First-principles data

When monoclinic CuRh2Ca8 (Cm) is calculated with r2SCAN meta-GGA, the calculated electronic band gap is 0.00 eV. When monoclinic HfCe2Sr3P6 (C2/m) is calculated with HSE06 hybrid DFT, the calculated electronic band gap is 0.77 eV. We ran HSE06 hybrid DFT on monoclinic CrBi2K3Se6 (C2/m) and found that its calculated electronic band gap is 1.80 eV. When Rb2Np(PO4)2 (P-3) is calculated with HSE06 hybrid DFT, the calculated electronic band gap is 4.03 eV. When orthorhombic Ag2CoSc5 (Pbam) is calculated with r2SCAN meta-GGA, the calculated electronic band gap is 0.00 eV. We ran HSE06 hybrid DFT on trigonal CuGaSe2 (CGSe) (P3m1) and found that its calculated electronic band gap is 0.00 eV. As measured, CuGaSe2 (chalcopyrite) has a band gap of 1.7 eV (direct, approximate). When cubic Ag3AsO4 (silver orthoarsenate) (P-43n) is calculated with HSE06 hybrid DFT, the calculated electronic band gap is 1.25 eV. As measured, it has a band gap of 1.6 eV (powder). We ran HSE06 hybrid DFT on LiSrPO4 (P61) and found that its calculated electronic band gap is 7.06 eV. When trigonal Hg2MgTl3F9 (P-3m1) is calculated with r2SCAN meta-GGA, the calculated electronic band gap is 3.44 eV. When monoclinic MgTa2P6O21 (P21/c) is calculated with HSE06 hybrid DFT, the calculated electronic band gap is 5.32 eV. We ran HSE06 hybrid DFT on LiNbO3 (Pbcm) and found that its calculated electronic band gap is 4.31 eV. In experiments on LiNbO3 (R3c), the optical gap is 3.8 eV (optical absorption). When hexagonal Ni3Fe2Ca (P6/mmm) is calculated with r2SCAN meta-GGA, the calculated electronic band gap is 0.00 eV. When orthorhombic FeLa2 (Pnma) is calculated with r2SCAN meta-GGA, the calculated electronic band gap is 0.00 eV. We ran r2SCAN meta-GGA on cubic Pt4MgSr (F-43m) and found that its calculated electronic band gap is 0.00 eV. We ran r2SCAN meta-GGA on monoclinic NpPaNa2O6 (P21/c) and found that its calculated electronic band gap is 1.11 eV. When monoclinic Ga2CuSe3Cl (Cm) is calculated with HSE06 hybrid DFT, the calculated electronic band gap is 1.76 eV. We ran HSE06 hybrid DFT on C5H9Cl4FeN2 (P21) and found that its calculated electronic band gap is 3.38 eV. When C8H5F3OS (P21/c) is calculated with r²SCAN+rVV10, the calculated electronic band gap is 3.69 eV. When RbPrNb2O7 (Imma) is calculated with HSE06 hybrid DFT (remark: 4f levels left out), the calculated electronic band gap is 3.44 eV. We ran HSE06 hybrid DFT on cubic RhTlFr2F6 (Fm-3m) and found that its calculated electronic band gap is 4.32 eV. We ran r²SCAN+rVV10 on orthorhombic HfRb2SeS2 (Cmcm) and found that its calculated electronic band gap is 2.07 eV. We ran r2SCAN meta-GGA on Sc6Sb3As2Te (C2/m) and found that its calculated electronic band gap is 0.00 eV. When tetragonal V2Ba3O7 (I4/mmm) is calculated with HSE06 hybrid DFT, the calculated electronic band gap is 2.17 eV. We ran HSE06 hybrid DFT on tetragonal ordered Mg0.5Cd0.5S (I41/amd) and found that its calculated electronic band gap is 1.84 eV. We ran r2SCAN meta-GGA on ScFe2B6 (Immm) and found that its calculated electronic band gap is 0.00 eV. We ran r2SCAN meta-GGA on rhombohedral PaIO6 (R-3) and found that its calculated electronic band gap is 2.86 eV. We ran HSE06 hybrid DFT on orthorhombic ZrMnCsSe3 (Cmcm) and found that its calculated electronic band gap is 0.00 eV. We ran r2SCAN meta-GGA on orthorhombic SnBa2Ge2 (Cmmm) and found that its calculated electronic band gap is 0.00 eV. When La4ScS7 (Cm) is calculated with r²SCAN+rVV10, the calculated electronic band gap is 0.00 eV. We ran HSE06 hybrid DFT on monoclinic Mo4ThRb4O16 (C2/c) and found that its calculated electronic band gap is 5.15 eV. When cubic FeCeBa2O6 (Fm-3m) is calculated with r²SCAN+U, the calculated electronic band gap is 0.00 eV. We ran HSE06 hybrid DFT on rhombohedral La2GeS (R-3m) and found that its calculated electronic band gap is 0.00 eV.